crystal & symmetry & system & method & remark & result & expt. \\
\hline
BeO & Fm-3m, #225 & - & DFT (PBEsol) & - & calculated lowest direct bandgap 8.598 eV & BeO (wurtzite, P63mc): band gap 10.6 eV \\
vacancy-ordered double perovskite Rb2SnCl6 & - & - & DD-PBE0 & - & calculated electronic band gap 5.6 eV & optical gap 4.42 eV (powder, diffuse reflectance) \\
SrAg2Ga & R-3m, #166 & uniaxial ε_[1-100] = +1.6%, ε⊥ = 0 & SevenNet-0 (machine-learned potential) & without LO-TO splitting & ω_max(Γ) 126 1/cm & - \\
MgSiO3 & R3c & at 4.5 GPa & revTPSS & - & atomic volume 8 Å³/atom & MgSiO3 (Pbca) at ambient pressure: volume 10.42 Å³/atom (diffraction) \\
SrAu2GaSn & Imm2 & - & DFT (PBEsol) & - & atomic volume 22 Å³/atom & - \\
Re2MoS5Te & Cm, #8 & - & rev-vdW-DF2 & - & N(E) within ~0.4 eV of EF 0.519 states/eV per atom & - \\
CuC2N3 & Cmcm & - & optB88-vdW & - & atomic volume 13 Å³/atom & - \\
BeHgZnS3 & Imm2, #44 & (100) in-plane biaxial strain of -1.5% & rMGGAC & - & calculated electronic band gap 2.3 eV & - \\